- Pd5AuIn3 [P6_3/mcm], Cu_Pd center (14-fold site), substituted fraction x = 1/20: PET-MAD-S 1.6 (machine-learned potential) substitutional energy 0.81 eV
- L12 CrNi3, Mo_Cr center, substituted fraction x = 1/8: PBEsol+DMFT maximum PM-phase persistent d-shell moment 3.118 μB, max. d-shell μ_inst 3.472 μB
- Rh7Ni [Fm-3m], Zn_Ni center, substituted fraction x = 1/4: r²SCAN density of states within about 0.4 eV of the Fermi energy 1.161 states/eV per atom, spin polarisation of the electronic states near the Fermi level -10.40 %, net spin magnetic moment per cell 10.09 μB, max. atomic spin moment ms 1.164 μB
- MgCd2Te3 [Cc], (010) surface, 13.7 Å film: PBEsol electron affinity 3.83 eV
- VCo2Pt [P4/mmm], neutral v_V center, 32 atoms per supercell, pure elements as reference: PET-OMat-S (machine-learned potential) ΔEf 2.21 eV
- In2Ga2SeTe3 [P3m1]: HSE06+D3(BJ) computed max. energy gap near EF 0.615 eV, computed HOMO-LUMO gap 0.615 eV
- TiCu2Al4 [R3m]: vdW-DF3-opt2 density of states within about 0.4 eV of the Fermi energy 0.510 states/eV per atom
- dhcp Ag, Ru_Ag center (site 1 of 2), substituted fraction x = 1/36: r²SCAN (remark: doubtful) net spin magnetic moment per cell 1.839 μB, max. atomic spin moment ms 1.740 μB
- ordered Ta0.8Nb0.2W [Cmmm]: PET-MAD-S 1.6 (machine-learned potential) bulk modulus B0 180 GPa
- Mn3WO6 [R-3]: PBEsol+SOC (remark: not the ground state) max. atomic spin moment ms 4.388 μB, magnitude of the largest atomic orbital magnetic moment 0.035 μB [measured: Mn3WO6 (Ni3TeO6-type, R3): ordered moment 4.4 μB (for Mn, 5 K, neutron powder diffraction)]
- AgCu2Al [P4mm], neutral V_Cu center (8-fold site), 32-atom simulation cell: r²SCAN density of states within about 0.4 eV of the Fermi energy 0.271 states/eV per atom
- Ti5Si4 [P4_12_12], Zr_Ti center (14-fold site), substituted fraction x = 1/20: r2SCAN+SOC density of states within about 0.4 eV of the Fermi energy 0.594 states/eV per atom
- Ti8ZnSb2 (001) [C2/m], 6.4 Å thick: r²SCAN γ_surf 1.55 J m-2
- Mg3Cd2Zn2O7 [Cm], Ag substituting for Zn (site 1 of 2), 1 in 6: HSE06 (remark: doubtful) computed max. energy gap near EF 1.164 eV
- Hf2Ir (001) [I4/mmm], 20.8 Å thick: r²SCAN γ_surf 2.21 J m-2
- Zr4Ti3N7 [P-1], neutral V_Ti center (site 2 of 2), 28-atom simulation cell: HISS density of states within about 0.4 eV of the Fermi energy 0.230 states/eV per atom